Computed values

| Crystal | Space group | Case | Functional | Remark | Result | measured |
|---|---|---|---|---|---|---|
| Ti3Sn | Pm-3m | - | r2SCAN | - | softest optical mode frequency at q = 0 (negative if unstable) 161.8 cm-1 | - |
| W₃TaTi₂ | Cmmm, no. 65 | - | HSE06 | - | θD from the mean sound velocity 284.8 K | - |
| GaV₂C | R3m, no. 160 | - | r2SCAN+SOC | - | mean density of states in a window of roughly ±0.2 eV centred on EF 0.526 states/eV per atom; Fermi-surface average of vF 3.251 10⁵ m/s | - |
| MoZrN | P4/nmm, no. 129 | uniaxial [110] strain of -0.5% | PBEsol+DMFT | - | largest paramagnetic-state d-shell local moment at long times 0.111 μB; largest unscreened (instantaneous) d-shell local moment 1.736 μB; mass enhancement factor 1.075 | - |
| AlSi3C3N | Pm | - | r2SCAN | - | mean distance d_avg of the 4 nearest atoms from the Al site 1.959 Å | - |
| K3InI4 | I4/mmm | +3% uniaxial strain along [100] | r2SCAN | - | calculated bandgap 2.60 eV | - |
| Cu₂AgZn₃ | P4/mmm, no. 123 | - | r2SCAN | - | density ρ 8.851 g/cc; mean nearest-neighbour distance 2.575 Å; a-axis length 2.836 Å; unit cell dimension c 10.06 Å; d_avg (Zn site to first-shell neighbours) 2.697 Å | - |
| calcium magnesium silicide (CaMgSi) | F4̄3m, no. 216 | - | HSE06 | - | calculated smallest valence-to-conduction band gap at the same k-point 1.708 eV | CaMgSi (Pnma): band gap = 0.26 eV (photoemission) |
| NbLi₂AsO₆ | R3̄, no. 148 | - | r2SCAN | - | conduction-band effective mass 0.78 m_e | - |
| ZrAs₂O₆F₂ | P3̄m1, no. 164 | at a pressure of 6 GPa | evGW@r2SCAN | - | calculated smallest valence-to-conduction band gap at the same k-point 7.357 eV | - |
| CaRbSbI₆ | P312, no. 149 | - | PBEsol | - | formation enthalpy -1.22 eV/atom | - |
| calcium difluoride (CaF₂) | Fm3̄m, no. 225 | - | r2SCAN | - | total (electronic + ionic) dielectric constant 7.2 | static permittivity = 6.8 (at 300 K, by the method of substitution, on single crystals) |
| ZrPtAg | I4mm | - | r2SCAN | - | mean density of states in a window of roughly ±0.2 eV centred on EF 0.368 states/eV per atom; Fermi-surface average of vF 5.515 10⁵ m/s; G_Hill 59.23 GPa; Hill-averaged Young's modulus 157.6 GPa; elastic stiffness constant C11 207.4 GPa; elastic stiffness constant C12 155.3 GPa | - |
| GeSi₃ | Cc, no. 9 | uniaxial [100] strain of -1.5% | r2SCAN | - | mean density of states in a window of roughly ±0.2 eV centred on EF 0.074 states/eV per atom; energy relative to the unstrained structure 2.239 meV per atom; σ_uniaxial (tensile > 0) -2.511 GPa | - |
| NaAg2ScCl6 | R-3 | - | PBEsol | - | V/N 23.3 Å^3/atom | - |
| GeSi₅C₅Sn | P3m1, no. 156 | at a pressure of 10 GPa | rMS-RPBEl | - | mean density of states in a window of roughly ±0.4 eV centred on EF 0.116 states/eV per atom | - |
| Sc2Se2Te | Immm | - | PBEsol on HSE06 bands with spin–orbit coupling | - | spherically averaged electron mobility μn (300 K) 56.36 cm²/(V s); directionally averaged hole mobility at 300 K 200.8 cm²/(V s) | - |
| ZrIn₂F₆ | C2/m, no. 12 | uniaxial [100] strain of +1% | r2SCAN | doubtful: the cell may not be fully relaxed | unit cell dimension c 7.092 Å; density ρ 4.109 g/cc; average Poisson strain -0.038 % | - |
| HfNb₅ | C2/m, no. 12 | at the lattice parameters of Nb₅V | r2SCAN | - | mean density of states in a window of roughly ±0.2 eV centred on EF 1.400 states/eV per atom | - |
| Sn₄O | Pm3̄m, no. 221 | - | HSE06 | - | V/N 23.1 Å^3/atom | - |
| In2AlGaAs2Sb2 | Pm | - | HSE06 | without LO-TO splitting | ω_max(Γ) 335 cm-1 | - |
| Ru₂SrGe₂ | I4/mmm, no. 139 | - | PBEsol | doubtful: it relaxed to a cell whose proportions differ from the given one's by over 8% | mean density of states in a window of roughly ±0.4 eV centred on EF 0.528 states/eV per atom | - |
| AuY₃Mg₃Si₂ | P6̄2m, no. 189 | - | PET-OMat-S (machine-learned potential) | - | softest optical mode frequency at q = 0 (negative if unstable) 94.33 cm-1 | - |
| TiRhCu | C2/c | +1.5% biaxial strain in the (010) plane | BLYP | - | mean density of states in a window of roughly ±0.2 eV centred on EF 0.573 states/eV per atom; energy relative to the unstrained structure 6.907 meV per atom; average in-plane stress (σxx + σyy)/2 (tensile > 0) 4.006 GPa | - |